compound & space group & system & theory & remark & result & measured \\
\hline
cubic barium titanium tin oxide Ba₂TiSnO₆ & Fm3̄m & at 8 gigapascals & rigid-ion Morse (force field) & - & mean atomic volume 12.8 Å³/atom & - \\
tetragonal ordered Sc₀.₅Al₀.₅N & P4/mmm & +1.6% (110) biaxial strain & DFT-PBEsol & - & lattice strain Δd/d_0 of the (110) planes -0.934 % & - \\
full-Heusler MnCu₂In & - & - & DFT (r2SCAN) & - & mean atomic volume 14.7 Å³/atom & volume = 14.80 Å³/atom (diffraction) \\
hexagonal SnSeTe & P6₃mc & - & DFT (r2SCAN) & doubtful: it includes the strain energy of another functional's geometry & ΔE_f -0.05 eV per atom & - \\